wurtzite BAs (space group P63mc) (at 8 GPa) was studied in DFT-PBEsol (remark: without LO-TO splitting), where its maximum zone-center phonon frequency (no LO-TO splitting) equals 746 1/cm. Experimentally, BAs (zinc blende, F-43m) at ambient pressure has a highest zone-centre phonon of 698 cm⁻¹ (single crystal, 294 K, Raman spectroscopy).
Within hybrid DFT (HSE06), In₂AuBi₃ (space group Cm) (remark: without LO-TO splitting) is found to have a maximum zone-center phonon frequency (no LO-TO splitting) of 127 1/cm.
PNO (space group Cc) (ε_biax = +1.5% in the (001) plane) was studied in DFT (r2SCAN) (remark: without LO-TO splitting), where its maximum zone-center phonon frequency (no LO-TO splitting) equals 1326 1/cm.
Y2CuAg (space group Amm2) was studied in DFT (r2SCAN) (remark: without LO-TO splitting), where its maximum zone-center phonon frequency (no LO-TO splitting) equals 164 1/cm.
Within PET-MAD-S 1.6 (machine-learned potential), BaTiN₂ (space group I-42d) (remark: without LO-TO splitting) is found to have a maximum zone-center phonon frequency (no LO-TO splitting) of 821 1/cm.
Al₂B₃P₄Sb (space group R3m) was studied in hybrid DFT (HSE06) (remark: without LO-TO splitting), where its maximum zone-center phonon frequency (no LO-TO splitting) equals 777 1/cm.
Within DFT (r2SCAN), BaLaZn2Si2 (space group P-3m1) (-2% biaxial strain in the (0001) plane) (remark: without LO-TO splitting) is found to have a maximum zone-center phonon frequency (no LO-TO splitting) of 325 1/cm.
Within PET-OMAD-S (machine-learned potential), CaScSb (space group P4/nmm) (remark: without LO-TO splitting) is found to have a maximum zone-center phonon frequency (no LO-TO splitting) of 244 1/cm.
Within SevenNet-l3i5 (machine-learned potential), ordered Sn₀.₂₅Ge₀.₅Si₀.₂₅O₂ (space group Immm) (remark: without LO-TO splitting) is found to have a maximum zone-center phonon frequency (no LO-TO splitting) of 840 1/cm.
ordered Cd₀.₇₅Hg₀.₂₅S₀.₇₅Se₀.₂₅ (space group P3m1) was studied in DFT (r2SCAN) (remark: without LO-TO splitting), where its maximum zone-center phonon frequency (no LO-TO splitting) equals 286 1/cm.
Within hybrid DFT (HSE06), wurtzite Si₀.₅Ge₀.₅ (space group P6₃mc) (under 1 GPa pressure) (remark: without LO-TO splitting) is found to have a maximum zone-center phonon frequency (no LO-TO splitting) of 424 1/cm. When Si0.5Ge0.5 (diamond-type random alloy, Fd-3m) is measured, the highest zone-centre phonon is 490 cm⁻¹ (film, 300 K, Raman scattering).
BaAuGa₃ (space group I4mm) was studied in hybrid DFT (HSE06) (remark: without LO-TO splitting), where its maximum zone-center phonon frequency (no LO-TO splitting) equals 172 1/cm.
Within MACE-MPA-0 (machine-learned potential), Pb4SnTe5 (space group R-3m) (-1% biaxial strain in the (0001) plane) (remark: without LO-TO splitting) is found to have a maximum zone-center phonon frequency (no LO-TO splitting) of 141 1/cm.
Within hybrid DFT (HSE06), Ni₂CuIn (space group I4/mmm) (remark: without LO-TO splitting) is found to have a maximum zone-center phonon frequency (no LO-TO splitting) of 241 1/cm.
RaBaSe₂ (space group R-3m) (keeping the RaSrSe₂ lattice) was studied in DFT-PBEsol (remark: without LO-TO splitting), where its maximum zone-center phonon frequency (no LO-TO splitting) equals 144 1/cm.
Within DFT-PBEsol, Zr5VAu2 (space group P-4m2) (remark: not the ground state; without LO-TO splitting) is found to have a maximum zone-center phonon frequency (no LO-TO splitting) of 256 1/cm.